{"formula": "CaMg3GeN4", "sg": "#8", "xc": "r²SCAN", "formation energy from the elements [eV per atom]": -0.85}
{"formula": "NdIO5", "sg": "#15", "case": "(111) surface", "xc": "r²SCAN", "surface energy [J m-2]": 0.95}
{"formula": "LaSn5 intermetallic", "sg": "#51", "xc": "r2SCAN+rVV10", "mean atomic volume [Å³/atom]": 28.5}
{"formula": "PrGd7Ga8O24 (praseodymium gadolinium gallium oxide)", "sg": "#8", "xc": "r²SCAN", "mean atomic volume [Å³/atom]": 11.3}
{"formula": "monazite-type NdAsO4", "xc": "derived from HSE06, and from the study of doping limits (r2SCAN, against HSE06's band edges)", "doping-limit window width [eV]": 3.30}
{"formula": "Cu2HgSiTe3Se", "sg": "#8", "xc": "r²SCAN", "volumetric mass density [g/cm³]": 6.39, "decomposition energy ΔEd (compound minus competing phases) [meV per atom]": 26, "E_coh [eV per atom]": 2.97}
{"formula": "Tl2Hg5Te8 (thallium mercury telluride)", "sg": "#119", "case": "(310) surface", "xc": "r2SCAN+rVV10", "remark": "perhaps lowered by a distortion", "surface energy [J m-2]": 0.31}
{"formula": "ZrBe16Ge15As32", "sg": "#81", "xc": "r²SCAN", "formation energy from the elements [eV per atom]": -0.25}
{"formula": "La3Pd4 intermetallic", "sg": "#148", "case": "(14-50) surface, slab: large", "xc": "learned potential, on a structure that it relaxed and DFT didn't", "MLIP adsorption energy of H (MLIP-relaxed structure, no DFT relaxation) [eV]": -0.484}
{"formula": "1:2 ordered perovskite Ba3CoNb2O9", "xc": "r²SCAN", "maximum local magnetic moment [Bohr magnetons]": 2.60, "magnetization [T]": 0.00, "energy gain of the FM state over the most stable alternative spin configuration [meV per magnetic atom]": -1, "observed": "ordered moment = 1.02 μB (for Co, 0.244 K, neutron powder diffraction), saturation moment per atom = 0.1 μB (powder, in a saturating field, 0.5 K, SQUID magnetometry)"}
{"formula": "Sr2BN2F", "sg": "#62", "xc": "an estimate of Ce³⁺'s light (r2SCAN+U ΔSCF and a learned potential's force constants)", "Ce(III) luminescence Stokes shift (est.) [eV]": 0.51, "predicted full width at half maximum of each of the two Ce³⁺ emission sub-bands at room temperature [meV]": 290}
{"formula": "Li2Pb5Cl12 (lithium lead chloride)", "sg": "#12", "case": "(001) surface", "xc": "r2SCAN+rVV10", "remark": "about 0.3 eV more on a face of like energy", "electron affinity (semilocal DFT) [eV]": 3.18, "ionization potential (semilocal DFT) [eV]": 6.48}
{"formula": "BaAl4O7 (barium aluminum oxide)", "sg": "#62", "case": "S interstitial", "xc": "r2SCAN, against HSE06's band edges", "donor depth below Ec [eV]": 3.61, "acceptor charge transition level referenced to the VBM [eV]": 3.91, "energy separation between the deepest defect level and the nearest band edge [eV]": 2.42}
{"formula": "ZnTi4N3 (zinc titanium nitride)", "sg": "#194", "case": "(10-10) surface", "xc": "r²SCAN", "fluorine adsorption energy calculated with the r²SCAN functional [eV]": -2.711}
{"formula": "Ba3Nb4O12", "sg": "P4/mmm", "case": "ion: Cu, by: interstitial, directions: 1", "xc": "HSE06 (on a learned potential's structures, which DFT didn't relax again where its forces were small, with any size correction from that potential's own relaxations, and in HSE06's lattice)", "remark": "here with no correction for the supercell's size", "HSE06 migration barrier of interstitial Cu along the lowest-energy path [eV]": 0.271}
{"formula": "ordered Ga0.875Al0.125P", "sg": "#216", "xc": "r²SCAN", "formation energy from the elements [eV per atom]": -0.55}
{"formula": "PdSnS (palladium tin sulfide)", "sg": "#198", "xc": "HSE", "computed Eg (direct) [eV]": 0.69, "bandgap calculated with spin–orbit coupling (SOC) [eV]": 0.31}
{"formula": "Zn16Nb7AsN24", "sg": "Pm", "xc": "r2SCANh", "bandgap calculated with spin–orbit coupling (SOC) [eV]": 3.12, "volumetric mass density [g/cm³]": 5.89, "decomposition energy ΔEd (compound minus competing phases) [meV per atom]": 3}
{"formula": "RbAgHfTe3 (rubidium silver hafnium telluride)", "sg": "#11", "xc": "r²SCAN", "shear modulus of elasticity [GPa]": 10, "Young's modulus [GPa]": 26}
{"formula": "SrPt3O6", "sg": "Cmmm", "xc": "r²SCAN", "shear modulus of elasticity [GPa]": 65, "Young's modulus [GPa]": 176}
{"formula": "La2Au5Ge3", "sg": "P4mm", "case": "(103) surface", "xc": "r²SCAN", "surface energy [J m-2]": 0.79}
{"formula": "Sr8AuBi5", "sg": "I-4", "xc": "r2SCAN+rVV10", "net spin moment [μB per atom]": 0.00}
{"formula": "BaAlBO4", "sg": "#8", "xc": "HSE", "computed Eg (direct) [eV]": 6.10, "bandgap calculated with spin–orbit coupling (SOC) [eV]": 6.06}
{"formula": "CuGa5Se8 (copper gallium selenide)", "sg": "#111", "xc": "r2SCAN+rVV10", "bulk modulus K [GPa]": 49}